Simulation summary

BaTiO2S in Pm by GGA-PBE (remark: without LO-TO splitting) → highest phonon wavenumber at q = 0 (without LO–TO splitting) 754 1/cm
InN in F-43m by GGA-PBE → Hill shear modulus 52.17 GPa, E_Hill 136.8 GPa, ΔE relative to the WZ phase 9.61 meV/atom, Poisson's ratio (Voigt–Reuss–Hill average) 0.311, Vickers hardness (empirical model) 7.878 GPa, longitudinal wave speed c_L in a polycrystal 5.358 km/s; vs lab value: InN (P63mc): Vickers hardness 11.2 GPa
GeSSe in P3m1, under uniaxial strain of +1% in the [1-100] direction, other dimensions fixed by DFT-LDA → computed band gap 0.00 eV
ClI2Na3 in P-3m1, (0001) plane strained biaxially by +3% by GGA-PBE → computed E_g (direct) 3.374 eV
S4SnW in I-4 by MACE-MPA-0 (machine-learned potential) (remark: without LO-TO splitting) → highest phonon wavenumber at q = 0 (without LO–TO splitting) 444 1/cm
C4MoTi2Zr in C2/m by r²SCAN → smallest first-neighbour distance of titanium 2.148 Å, distance from titanium to the furthest atom in its first coordination sphere 2.236 Å
BaMoS4 in I41/a by HSE06@PBE → computed E_g (direct) 1.965 eV
ordered Ga0.25Al0.75N in Pm by r²SCAN (remark: without LO-TO splitting) → highest phonon wavenumber at q = 0 (without LO–TO splitting) 749 1/cm
HfS7SeSn3, nanosheet by GGA-PBE → computed band gap 0.69 eV
ReTe2 in P-3m1 by MACE-MPA-0 (machine-learned potential) (remark: doubtful: it includes the strain energy of another functional's geometry) → energy relative to the R3m phase 56.39 meV/atom
Co3Fe7NiPd3 in P4mm, (001) plane strained biaxially by +1.2% by GGA-PBE → largest local spin magnetic moment μ_spin 3.009 μ_B, strain-induced change in total energy 1.748 meV/atom, direction-averaged in-plane stress σ_ip (positive for tension) 1.541 GPa
AgNb in P4/mmm, (001) plane strained biaxially by -3% by LAK → DOS near E_F (about ±0.2 eV) 0.743 states/eV per atom, ⟨v_F⟩ 6.245 10⁵ m/s
InNbO4 in I-4m2 by GGA-PBEsol → computed E_g (direct) 2.414 eV
ordered InTe0.25Se0.25S0.5, nanosheet by GGA-PBEsol → computed E_g (direct) 1.268 eV
Pt by EAM (force field) → longitudinal wave speed c_L in a polycrystal 3.776 km/s, speed of sound (shear waves, polycrystal) 1.444 km/s, Debye temperature from elastic constants 194.7 K; vs lab value: longitudinal speed of sound 3.96 km/s (polycrystal, 293 K), transverse speed of sound 1.72 km/s, Debye temperature 240 K (calorimetric, low-temperature limit)
O4SiTi in I41md by GGA-PBE (remark: without LO-TO splitting) → highest phonon wavenumber at q = 0 (without LO–TO splitting) 849 1/cm
NiAs-type CrSb in P63/mmc, +3.6% biaxial strain in the (10-10) plane, other dimensions held by SCAN → magnetic moment 1.54 μB/atom
YScAlN3 in C2/m, -1.2% uniaxial strain along [001] by GGA-PBE → a-axis lattice constant 10.57 Å, lattice constant b 3.235 Å, lattice parameter c 8.952 Å, density ρ 4.830 g/cm3, nearest-neighbor distance averaged over all atoms 2.155 Å, smallest first-neighbour distance of yttrium 2.300 Å
HfO8Sn3 in C2/m, (001) plane strained biaxially by +1.6% by GGA-PBEsol → a-axis lattice constant 9.718 Å, lattice constant b 6.534 Å, lattice parameter c 4.686 Å, density ρ 7.396 g/cm3, nearest-neighbor distance averaged over all atoms 2.068 Å, smallest first-neighbour distance of hafnium 2.079 Å
W3MoS6Se2 in Imm2, -2% biaxial strain in the (010) plane by PBE+D3(BJ) → mean atomic volume 17.4 A^3/atom
ordered Mg0.5Zn0.5O in R-3m by GW (G₀W₀@PBEsol) → computed E_g (direct) 4.609 eV; vs lab value: Mg0.5Zn0.5O (alloy, P63mc): band gap 4.5 eV (film)
LuPd2Si2 in I4/mmm by MACE-MPA-0 (machine-learned potential) → mean atomic volume 16.7 A^3/atom
HfN in Fm-3m, at the lattice parameters of NbN by r2SCAN+SOC → DOS near E_F (about ±0.2 eV) 0.267 states/eV per atom, ⟨v_F⟩ 11.72 10⁵ m/s
Nb2PdPtSi2 in Pmn21, (001) plane strained biaxially by +1% by GGA-PBEsol → distance from niobium to the furthest atom in its first coordination sphere 3.465 Å, out-of-plane strain normal to (001) -0.841 %
Bi2La in Cmce, (010) plane strained biaxially by -2% by GGA-PBEsol → mean atomic volume 30.9 A^3/atom
BiPtY in F-43m by DFT-LDA → mean atomic volume 23.8 A^3/atom
LuNbS6, sheet, +1.5% uniaxial strain in its plane, at right angles to a shortest lattice vector by PET-MAD-S 1.6 (machine-learned potential) → strain-induced change in total energy 1.337 meV/atom, 2D uniaxial stress σ (positive in tension) 1.258 N/m
Al2Ni in P-3m1, uniaxial strain ∥ [0001]: -1.6% by rev-vdW-DF2 → DOS near E_F (about ±0.2 eV) 0.418 states/eV per atom
BaCaOS in R3m by GGA-PBE → lowest zone-centre optic mode frequency (negative when imaginary) 84.45 1/cm, relative permittivity ε_r (electronic contribution, averaged over directions) 4.763, direction-averaged n(0) 2.182, birefringence n_∥ − n_⊥ relative to the optic axis -0.009
CNTi2 in P4/mmm by GFN1-xTB (tight binding) → mean atomic volume 9.5 A^3/atom
ordered Sn2.5Ge0.5C2 in P3m1 by PET-OMAD-S (machine-learned potential) (remark: doubtful: it relaxed to a cell whose proportions differ from the given one's by over 8%) → lowest zone-centre optic mode frequency (negative when imaginary) 40.39 1/cm
NaAlSSe in R3m, on the lattice of AgAlSSe by DFT-LDA → nearest-neighbor distance averaged over all atoms 2.271 Å, average distance from the Na site to its 4 nearest neighbors 2.487 Å